Computed values

Experimentally, MnSe2O5 (Pbcn) has a volume of 14.21 Å³/atom (diffraction). DFT-HSE06 gives MnSe2O5 (C2/c) a cell volume per atom of 14.6 Å³ per atom.
DFT-r2SCAN predicts that GeC2Sn3Si2 (P1) has a cell volume per atom of 19.4 Å³ per atom.
DFT-r2SCAN gives Ni1 Pt1 (#10) a cell volume per atom of 13.2 Å³ per atom.
DFT-PBEsol predicts that CsLiTeBr5Cl (P1) has a cell volume per atom of 36.8 Å³ per atom.
PET-MAD-S 1.6 (machine-learned potential) gives Ti5 W1 (#65) a cell volume per atom of 17.1 Å³ per atom.
PET-OMat-S (machine-learned potential) gives XA-type Fe2CoSi a cell volume per atom of 11.0 Å³ per atom.
EAM (force field) gives Co3 Pd1 Ti4 (#166) a cell volume per atom of 14.9 Å³ per atom.
PET-OMAD-S (machine-learned potential) predicts that As1 Ga2 Sb1 (#4) has a cell volume per atom of 20.6 Å³ per atom.
DFT-PBEsol predicts that Hf1 N2 Zr3 (#38) has a cell volume per atom of 15.6 Å³ per atom.
SevenNet-0 (machine-learned potential) gives Co1 Fe2 Pt3 (#10) a cell volume per atom of 13.8 Å³ per atom.
DFT-PBEsol predicts that Be1 S1 Se3 Zn3 (#160) has a cell volume per atom of 20.1 Å³ per atom.
SG4 predicts that Co1 Ru2 Si3 Ti3 (#38) has a cell volume per atom of 13.5 Å³ per atom.
PET-OMAD-S (machine-learned potential) gives N2 Te1 Zr2 (#63) a cell volume per atom of 16.3 Å³ per atom.
DFT-PBEsol gives Be1 Cd1 Hg1 Te4 Zn1 (#82) a cell volume per atom of 29.2 Å³ per atom.
DFT-r2SCAN gives Ba1 Ca1 Fe1 O6 Sr1 (#82) a cell volume per atom of 14.0 Å³ per atom.
DFT-PBEsol gives Ag5 Au1 Ti4 (#38) a cell volume per atom of 16.6 Å³ per atom.
MACE-MPA-0 (machine-learned potential) gives Bi1 O2 Sc2 (#139) a cell volume per atom of 17.3 Å³ per atom.
r2SCAN+rVV10 gives Br1 Ca2 Fe1 O3 (#129) (remark: not the ground state) a cell volume per atom of 15.3 Å³ per atom.
DFT-PBEsol predicts that N4 Nb2 Ta1 V1 (#187) has a cell volume per atom of 10.1 Å³ per atom.
DFT-HSE06 gives Ag7 Au1 Cu1 (#8) a cell volume per atom of 17.1 Å³ per atom.
PET-OMAD-S (machine-learned potential) gives Cu1 P1 Zr3 (#63) a cell volume per atom of 19.1 Å³ per atom.
DFT-PBEsol predicts that Al6 Ir5 Rh1 (#65) has a cell volume per atom of 13.3 Å³ per atom.
In experiments on SrCuSeF (P4/nmm), the volume is 18.25 Å³/atom (diffraction). SevenNet-0 (machine-learned potential) predicts that SrCuSeF (P4/nmm) has a cell volume per atom of 18.6 Å³ per atom.
DFT-PBEsol gives Al3 Cu10 Ga2 Zn1 (#38) a cell volume per atom of 12.4 Å³ per atom.
vdW-DF3-opt1 predicts that Ba1 Ca2 Cu2 N2 Sr1 (#38) has a cell volume per atom of 21.6 Å³ per atom.
PET-OMat-S (machine-learned potential) gives Ni3 Rh1 Si2 (#26) a cell volume per atom of 11.8 Å³ per atom.
PET-MAD-S 1.6+D3(BJ) (machine-learned potential) predicts that Cd2 Cs1 Rb3 Sn2 Te8 (#16) has a cell volume per atom of 36.6 Å³ per atom.
DFT-HSE06 gives Ag1 Cu3 Li4 O8 Sr4 (#6) a cell volume per atom of 14.5 Å³ per atom.
r2SCAN+D3(BJ) predicts that As1 Se2 (#12) has a cell volume per atom of 24.8 Å³ per atom.
PET-MAD-S 1.6 (machine-learned potential) gives Ti3VAl2N2 (P3m1) a cell volume per atom of 12.7 Å³ per atom.
PET-OMAD-S (machine-learned potential) predicts that Bi1 Br5 Cd1 Cl1 Rb1 (#1) has a cell volume per atom of 36.8 Å³ per atom.
DFT-r2SCAN predicts that As1 Cs2 Tl1 (#11) has a cell volume per atom of 41.5 Å³ per atom.